Calculated properties

1. BaHfO2F2 [R3m]: DFT-PBE unit-cell parameter a 3.888 Å, cell length c 20.60 Å, ρ 7.128 g/cm^3, mean nearest-neighbour (NN) spacing 2.218 Å
2. In3AlN3As [P3m1, no. 156]: DFT-PBEsol unit-cell parameter a 3.539 Å, cell length c 12.26 Å, ρ 6.099 g/cm^3, mean nearest-neighbour (NN) spacing 2.124 Å
3. FePtPdNi intermetallic [Pmmm, no. 47], ε_[001] = -2%, uniaxial: DFT-PBE unit-cell parameter a 3.713 Å, cell parameter along the b axis 3.873 Å, cell length c 3.788 Å, ρ 12.68 g/cm^3, mean nearest-neighbour (NN) spacing 2.652 Å, minimum first-shell distance around Pd 2.652 Å
4. lead zinc telluride (PbZnTe2) [P-6m2, no. 187], at a pressure of 1.5 GPa: PBE+D3(BJ) unit-cell parameter a 4.252 Å, cell length c 17.20 Å, ρ 6.506 g/cm^3, mean nearest-neighbour (NN) spacing 2.769 Å, minimum first-shell distance around Te 2.550 Å, longest Te bond length in the first coordination shell 2.988 Å
5. sodium bismuth chloride (NaBiCl4), two-dimensional structure: DFT-PBEsol unit-cell parameter a 4.051 Å, cell parameter along the b axis 7.181 Å, mean nearest-neighbour (NN) spacing 2.712 Å, separation of the outermost nuclei along the surface normal 3.078 Å
6. barium calcium niobium oxide (BaCaNb2O6) [P4/mmm, no. 123]: DFT-PBEsol unit-cell parameter a 4.029 Å, cell length c 8.047 Å, ρ 5.838 g/cm^3, mean nearest-neighbour (NN) spacing 2.166 Å, minimum first-shell distance around Ca 2.790 Å, longest Ca bond length in the first coordination shell 2.849 Å
7. C54 TiSi2: DFT-PBE unit-cell parameter a 4.802 Å, cell parameter along the b axis 8.262 Å, cell length c 8.567 Å, ρ 4.066 g/cm^3, mean nearest-neighbour (NN) spacing 2.542 Å, minimum first-shell distance around Ti 2.559 Å [lab value: a = 4.8, b = 8.27, c = 8.55 Å (quoted from Rosenkranz and Frommeyer, on the paper's own axes), density 4.15 g/cm³ (orthorhombic, theoretical density)]
8. Ru2Pt intermetallic [P-62m, no. 189]: DFT-PBEsol unit-cell parameter a 4.706 Å, cell length c 4.337 Å, ρ 15.86 g/cm^3, mean nearest-neighbour (NN) spacing 2.670 Å
9. AsSI [Pnma, no. 62], +1% isotropic strain within the (001) plane: r2SCAN+D3(BJ) unit-cell parameter a 8.592 Å, cell parameter along the b axis 3.897 Å, cell length c 9.967 Å, ρ 4.654 g/cm^3, mean nearest-neighbour (NN) spacing 2.483 Å, minimum first-shell distance around As 2.260 Å
10. cadmium manganese sulfide (CdMnS2) [Cm, no. 8], ε_[100] = +0.8%, uniaxial: DFT-PBEsol unit-cell parameter a 7.007 Å, cell parameter along the b axis 12.01 Å, cell length c 6.530 Å, ρ 4.198 g/cm^3, mean nearest-neighbour (NN) spacing 2.420 Å, minimum first-shell distance around Cd 2.524 Å
11. InGa5N4As2 [Cm], -1.5% uniaxial strain along [010]: DFT-PBEsol unit-cell parameter a 13.05 Å, cell parameter along the b axis 3.445 Å, cell length c 8.388 Å, ρ 6.123 g/cm^3, mean nearest-neighbour (NN) spacing 2.051 Å, minimum first-shell distance around Ga 1.929 Å
12. IrSn2 intermetallic [Fm-3m, no. 225]: DFT-PBEsol unit-cell parameter a 6.337 Å, ρ 11.21 g/cm^3, mean nearest-neighbour (NN) spacing 2.744 Å, minimum first-shell distance around Ir 2.744 Å, longest Ir bond length in the first coordination shell 2.744 Å [lab value: a = 6.34 Å (fluorite, 298 K)]
13. barium silver vanadium oxide (Ba4AgV3O12) [Im-3m, no. 229]: PBE+U unit-cell parameter a 8.166 Å
14. osbornite (TiN), at a pressure of 3 GPa: DFT-PBEsol unit-cell parameter a 4.197 Å, ρ 5.560 g/cm^3, mean nearest-neighbour (NN) spacing 2.098 Å, minimum first-shell distance around N 2.098 Å, longest N bond length in the first coordination shell 2.098 Å, ΔV/V -0.973 % [lab value: TiN (Fm-3m) at ambient pressure: a = 4.23 Å, density 5.43 g/cm³ (theoretical density)]
15. S [P3_221, no. 154]: DFT-PBE (remark: doubtful) unit-cell parameter a 5.170 Å
16. K2SnBr6 [Fm-3m], at 2 GPa: DFT (LDA) unit-cell parameter a 10.01 Å, ρ 4.482 g/cm^3, mean nearest-neighbour (NN) spacing 2.784 Å, average of the 6 shortest interatomic distances from the Sn site 2.568 Å [lab value: K2SnBr6 (K2PtCl6 type, Fm-3m) at ambient pressure: a = 10.48 Å; K2SnBr6 (phase not stated) at ambient pressure: density 3.783 g/cm³]
17. ZnSiN2 [P3m1, no. 156], +2% isotropic strain within the (11-20) plane: DFT-PBE unit-cell parameter a 3.110 Å, cell length c 5.377 Å, ρ 4.549 g/cm^3, mean nearest-neighbour (NN) spacing 1.799 Å, minimum first-shell distance around Zn 1.967 Å, longest Zn bond length in the first coordination shell 2.193 Å
18. Al2NP [P3m1, no. 156]: DFT-PBE unit-cell parameter a 3.486 Å, cell length c 5.796 Å, ρ 2.694 g/cm^3, mean nearest-neighbour (NN) spacing 2.037 Å
19. hafnium vanadium oxide (HfV3O8) [Pm, no. 6]: DFT-PBEsol unit-cell parameter a 5.855 Å, cell parameter along the b axis 3.779 Å, cell length c 8.878 Å, ρ 3.884 g/cm^3, mean nearest-neighbour (NN) spacing 1.810 Å, conventional unit-cell parameter β 91.21 °
20. Cu2NiSn intermetallic [Amm2, no. 38], ε_[100] = +2.25%, uniaxial: DFT-PBEsol unit-cell parameter a 4.348 Å, cell parameter along the b axis 5.390 Å, cell length c 9.148 Å, ρ 9.433 g/cm^3, mean nearest-neighbour (NN) spacing 2.560 Å, minimum first-shell distance around Cu 2.510 Å
21. barium calcium hafnium oxide (Ba2CaHf3O9) [Amm2, no. 38], ε_[100] = +1.2%, uniaxial: DFT-PBE unit-cell parameter a 4.213 Å, cell parameter along the b axis 5.883 Å, cell length c 17.71 Å, ρ 7.523 g/cm^3, mean nearest-neighbour (NN) spacing 2.206 Å, minimum first-shell distance around Ba 2.884 Å
22. orthorhombic tridymite (SiO2) [C222_1, no. 20], -2% isotropic strain within the (001) plane: DFT-PBEsol unit-cell parameter a 4.901 Å, cell parameter along the b axis 8.698 Å, cell length c 8.323 Å, ρ 2.250 g/cm^3, mean nearest-neighbour (NN) spacing 1.615 Å, minimum first-shell distance around O 1.610 Å [lab value: SiO2 (C2221): a = 5.034, b = 8.755, c = 8.212 Å (diffraction, on the paper's own axes); unstrained SiO2 (α-tridymite, C2221): density 2.26 g/cm³]
23. platinum palladium nickel silicide (PtPd2Ni5Si8) [Pm, no. 6]: DFT-PBEsol unit-cell parameter a 5.308 Å, cell parameter along the b axis 3.390 Å, cell length c 11.50 Å, ρ 7.434 g/cm^3, mean nearest-neighbour (NN) spacing 2.315 Å, conventional unit-cell parameter β 90.26 °
24. Mg2GeSiN4 [Pc, no. 7]: DFT-PBE unit-cell parameter a 5.125 Å, cell parameter along the b axis 6.583 Å, cell length c 5.421 Å, ρ 3.729 g/cm^3, mean nearest-neighbour (NN) spacing 1.870 Å, conventional unit-cell parameter β 90.03 °
25. beta-Cu2P2O7 [C2/m], -0.5% biaxial strain in the (100) plane: DFT-PBEsol (remark: not the ground state) unit-cell parameter a 6.980 Å, cell parameter along the b axis 8.085 Å, cell length c 4.564 Å, ρ 4.131 g/cm^3, mean nearest-neighbour (NN) spacing 1.602 Å, minimum first-shell distance around Cu 1.908 Å [lab value: unstrained Cu2P2O7 (C2/c): density 4.15 g/cm³]
26. InGa2P2As [Imm2, no. 44]: DFT-PBEsol unit-cell parameter a 3.980 Å, cell parameter along the b axis 3.996 Å, cell length c 17.05 Å, ρ 4.789 g/cm^3, mean nearest-neighbour (NN) spacing 2.416 Å, minimum first-shell distance around Ga 2.380 Å
27. TaMoIr3Co3 intermetallic [Amm2, no. 38]: DFT-PBEsol unit-cell parameter a 4.261 Å, cell parameter along the b axis 5.369 Å, cell length c 9.153 Å, ρ 16.34 g/cm^3, mean nearest-neighbour (NN) spacing 2.559 Å, minimum first-shell distance around Co 2.506 Å
28. InGaAsSb [R3m, no. 160], ε_[0001] = +1%, uniaxial: DFT-PBEsol unit-cell parameter a 4.297 Å, cell length c 21.56 Å, ρ 5.509 g/cm^3, mean nearest-neighbour (NN) spacing 2.615 Å, minimum first-shell distance around In 2.640 Å, longest In bond length in the first coordination shell 2.746 Å
29. B8N7P [Cm], +1.6% uniaxial strain along [100]: DFT-PBE unit-cell parameter a 8.950 Å, cell parameter along the b axis 2.643 Å, cell length c 9.217 Å, ρ 3.336 g/cm^3, mean nearest-neighbour (NN) spacing 1.595 Å, minimum first-shell distance around B 1.558 Å
30. TiMoCN [Cm, no. 8], -1.2% isotropic strain within the (001) plane: DFT-PBEsol unit-cell parameter a 5.034 Å, cell parameter along the b axis 8.746 Å, cell length c 5.677 Å, ρ 6.771 g/cm^3, mean nearest-neighbour (NN) spacing 2.012 Å, minimum first-shell distance around C 1.975 Å
31. SmNiFeSn2 intermetallic [I-4m2, no. 119], at a pressure of 4 GPa: DFT-PBEsol unit-cell parameter a 4.291 Å, cell length c 10.54 Å, ρ 8.602 g/cm^3, mean nearest-neighbour (NN) spacing 2.647 Å, minimum first-shell distance around Sn 2.473 Å, longest Sn bond length in the first coordination shell 2.473 Å
32. In2Au2O3S3 [C2, no. 5]: DFT-PBEsol unit-cell parameter a 13.14 Å, cell parameter along the b axis 4.041 Å, cell length c 8.350 Å, ρ 7.272 g/cm^3, mean nearest-neighbour (NN) spacing 2.085 Å, conventional unit-cell parameter β 127.7 °